Calculated properties

| Compound | Symmetry | System | Method | Atomic volume [Å³ per atom] | measured |
|---|---|---|---|---|---|
| 2H-silicon carbide | P6<sub>3</sub>mc | +0.8% biaxial strain in the (11-20) plane | MACE-MPA-0 (machine-learned potential) | 10.8 | unstrained SiC (P63mc): volume = 10.34 Å³/atom (diffraction) |
| zinc-blende InAs | F-43m | - | PBE+D3(BJ) | 28.9 | volume = 27.79 Å³/atom (diffraction) |
| Co<sub>2</sub>RuTa | P4/mmm | - | SevenNet-l3i5 (machine-learned potential) | 13.2 | - |
| Al<sub>3</sub>GaSb<sub>4</sub> | P3m1 | - | DFT-PBE | 30.3 | - |
| zinc-blende ZnSe | - | - | PBE+D3(BJ) | 23.3 | volume = 22.76 Å³/atom (diffraction) |
| AlB2-type TaB2 | P6/mmm | - | PET-OMAD-S (machine-learned potential) | 9.0 | volume = 8.98 Å³/atom (diffraction) |
| GeLiTl | F-43m | - | PET-OMAD-S (machine-learned potential) | 22.0 | - |
| Au2S | Pn-3m | at 1 GPa | DFT-r2SCAN | 24.2 | Au2S (Pn-3m) at ambient pressure: volume = 21.09 Å³/atom (diffraction) |
| Sc3AgN | Pm-3m | - | DFT-r2SCAN | 17.3 | - |
| rock-salt yttrium monosulfide | Fm-3m | - | DFT (LDA) | 19.9 | volume = 20.65 Å³/atom (diffraction) |
| rubidium | Im-3m | - | DFT-r2SCAN | 94.7 | volume = 88.14 Å³/atom (77 K, diffraction) |
| MgZnO2 | P-6m2 | - | optB88-vdW | 11.5 | - |